We ran SevenNet-0 (machine-learned potential) on AlTb₃ [Pm3̄m] (+2% uniaxial deformation along [111]) and found that its V/N is 27.3 Å³ per atom.
We ran DFT (PBEsol) on As₃Ga₄ [R3̄m] and found that its V/N is 18.9 Å³ per atom.
When ilmenite-type GeMgO₃ is calculated with DFT (PBE), the V/N is 10.1 Å³ per atom. As measured, it has a volume of 9.67 Å³/atom (diffraction).
We ran PET-OMAD-S (machine-learned potential) on CRh₃Y [Pm3̄m] and found that its V/N is 14.0 Å³ per atom.
When ordered Sn₀.₂₅Si₀.₇₅O₂ [Cmmm] (-1.2% uniaxial deformation along [100]) is calculated with rigid-ion Morse (force field), the V/N is 9.1 Å³ per atom.
We ran rev-vdW-DF2 on Lu2Ge2O5 [P-3m1] and found that its V/N is 14.3 Å³ per atom.
When Ni6AuCu2Sn3 [P-3m1] (-1% biaxial strain in the (0001) plane) is calculated with MACE-MPA-0 (machine-learned potential), the V/N is 13.7 Å³ per atom.
When AgAlCu₂ [P3m1] (P = 5 GPa) is calculated with SevenNet-l3i5 (machine-learned potential), the V/N is 13.5 Å³ per atom.
When InN₄Sc₂Y [P2/m] is calculated with DFT (PBE), the V/N is 12.8 Å³ per atom.
When zinc-blende GaAs [F-43m] (-3% uniaxial strain along [111]) is calculated with revPBE, the V/N is 24.0 Å³ per atom. In the lab, unstrained GaAs (F-43m) shows a volume of 22.59 Å³/atom (diffraction).
We ran MACE-MPA-0 (machine-learned potential) on ordered Hf₀.₄Zr₀.₆S₂ [I4/mmm] and found that its V/N is 20.4 Å³ per atom.
We ran r2SCAN+SOC on BaCaO₆Ti₂ [P4/mmm] (-1% uniaxial deformation along [001]) and found that its V/N is 12.0 Å³ per atom.